Computed values

V<sub>2</sub>MoO<sub>8</sub> (Cmm2) by MACE-MPA-0 (machine-learned potential) -> volume 14.1 Å³ per atom [expt.: volume = 13.18 Å³/atom (diffraction)]
C5H4F2OS2 (C2/c) by rVV10 -> theoretical smallest direct gap 3.095 eV
V2Cu (Fmmm), +2.4% biaxial strain in the (001) plane, other dimensions held by TPSS -> mean Fermi velocity 3.229 10⁵ m/s
AgNiIn<sub>2</sub> (P3m1) by PET-OMAD-S (machine-learned potential) -> volume 18.5 Å³ per atom
KPtO<sub>6</sub>I (P312) by DFT-PBEsol -> bulk modulus 58 GPa
CrFe<sub>5</sub>Ga<sub>2</sub> (I4/mmm) by DFT-PBEsol -> transverse speed of sound in a polycrystal 3.269 km/s, elastic Debye temperature 488.6 K
Co<sub>2</sub>Si<sub>3</sub> (P-3m1) by DFT-PBEsol -> volume 11.6 Å³ per atom
CaBi<sub>2</sub>TiO<sub>6</sub> (R3), under an applied pressure of 8 GPa by RS-DDH -> theoretical smallest direct gap 4.268 eV, median energy of the optical transitions 7.574 eV
Fe<sub>4</sub>ZnGa<sub>3</sub> (R-3m), -1.6% uniaxial deformation along [1-100] by HISS -> net magnetic moment 1.28 μB per atom
PdCu4Ag (F-43m) by DFT-r2SCAN -> formation energy 0.00 eV per atom
tin(II) oxide (SnO) (Cmce), under an applied pressure of 2 GPa by rev-vdW-DF2 -> mean electron effective mass 0.26 electron masses
Sc<sub>2</sub>CrCo<sub>3</sub> (R-3m) by DFT-PBEsol -> lowest optical phonon at the zone centre (negative if imaginary) 152.6 cm⁻¹
NbMoAl6 (P4/mmm), -3% uniaxial strain along [001] by r2SCAN+SOC -> volume 15.1 Å³ per atom
AgTlRuF<sub>6</sub> (F-43m) by PBEsol+DMFT -> largest lasting moment of a d shell in the paramagnet 1.847 μB, largest instantaneous moment of a d shell 2.073 μB
SrCaY4O8 (Amm2), +2.4% biaxial strain in the (001) plane by DFT-r2SCAN -> theoretical band gap 3.77 eV
V<sub>4</sub>Mn (I4/m) by DFT-HSE06 -> formation energy 0.15 eV per atom
Ce<sub>2</sub>Pd<sub>4</sub>CuGa<sub>3</sub> (P-4m2) by mBEEF -> net magnetic moment 0.23 μB per atom
SrMgO<sub>4</sub> (C2) by HLE17 -> mean electron effective mass 1.77 electron masses
W<sub>3</sub>Cr<sub>2</sub> (P4/mmm) by PET-OMat-S (machine-learned potential) -> shear modulus (Hill average) 122.4 GPa, Young's modulus (Hill average) 319.3 GPa, elastic constant C11 465.7 GPa, elastic constant C12 169.1 GPa, elastic constant C13 176.2 GPa, elastic constant C33 469.4 GPa
TaNb2MoS8 (Pmm2), at 0.5 GPa by MS1 -> density of states within about 0.4 eV of the Fermi level 0.536 states/eV per atom
HoCo3Cu2 (P6/mmm, no. 191) by DFT (LDA) -> density of states within about 0.2 eV of the Fermi level 2.486 states/eV per atom, spin polarisation near the Fermi level -85.69 %, largest spin moment on one atom 3.643 μB
NaBaVF<sub>6</sub> (P312), ε<sub>biax</sub> = +1% in the (0001) plane by TASK -> net magnetic moment 0.22 μB per atom
Ti<sub>3</sub>CrCN (Amm2), collinear up-up-down state by DFT-r2SCAN -> net magnetic moment 0.05 μB per atom
Ca<sub>2</sub>Ni<sub>4</sub>AgAs<sub>3</sub> (P-4m2) by DFT-HSE06 -> volume 16.5 Å³ per atom
Zn4Se3S (P-43m) by DFT-PBEsol -> volume 21.6 Å³ per atom
Pb<sub>4</sub>HgO<sub>5</sub> (I4/m) by DFT-PBEsol -> theoretical smallest direct gap 0.882 eV
CaMnCl6 (R-3, no. 148) by PET-OMat-S (machine-learned potential) -> volume 25.1 Å³ per atom
Nb<sub>2</sub>MoAl<sub>12</sub> (Cm) by DFT-r2SCAN -> formation energy -0.22 eV per atom
Ba2IrO4 (I4/mmm), +2% biaxial strain in the (001) plane by DFT (LDA) -> density of states within about 0.2 eV of the Fermi level 0.613 states/eV per atom
Ga<sub>2</sub>AsSb (Amm2) by DFT-PBEsol -> formation energy -0.19 eV per atom
Al3SbO7 (R3m), on the lattice of Al3PO7 by rSCAN -> mean electron effective mass 0.57 electron masses
Cu<sub>3</sub>BiSe<sub>4</sub> (C2/m) by DFT-PBEsol -> formation energy -0.13 eV per atom